Calculated properties

Calculations on LuZnGe (lutetium zinc germanide) (space group P6_3/mmc) with SevenNet-l3i5 (machine-learned potential) (remark: without LO-TO splitting) yield a top zone-centre optical mode of 237 cm-1. In the lab, Sr2CN2Cl2 (C2/m) shows a volume of 20.98 Å³/atom (diffraction). With rSCAN, we obtain for Sr2CN2Cl2 (space group P-3m1) a volume of 23.6 Å3/atom. With r2SCAN+rVV10, we obtain for 1T-niobium(IV) sulfide (-1.5% [0001] uniaxial strain) a near-Fermi-level density of states (DOS, window half-width ≈ 0.2 eV) of 0.601 states/eV per atom and a mean carrier speed at the Fermi energy of 4.553 10⁵ m/s. Calculations on ScTi2FeO6 (scandium titanium iron oxide) (space group R3) with PBEsol yield a near-Fermi-level density of states (DOS, window half-width ≈ 0.2 eV) of 0.387 states/eV per atom, a spin polarization around the Fermi energy of -98.92 % and a largest local spin magnetic moment μ_spin of 3.405 μ_B. With PBEsol, we obtain for Lu3InN2 (space group P63/mmc) a computed energy band gap of 0.00 eV. With PBEsol, we obtain for EuCa6 (space group R-3) (+2.4% biaxial strain in the (0001) plane) a volume of 41.6 Å3/atom. Calculations on LuCuCdAs2 (lutetium copper cadmium arsenide) (space group P3m1) with PET-MAD-S 1.6 (machine-learned potential) yield a C44 of 11.57 GPa, a Hill-averaged Poisson ratio of 0.332, a polycrystalline longitudinal elastic wave velocity vl of 3.589 km s⁻¹, a polycrystalline shear wave velocity of 1.799 km s⁻¹ and a Debye temperature (elastic) of 216.0 K. Calculations on CaCe2O4 (calcium cerium oxide) (space group Fd-3m) with HSE06 yield a magnetic moment per atom of 0.29 μB/atom.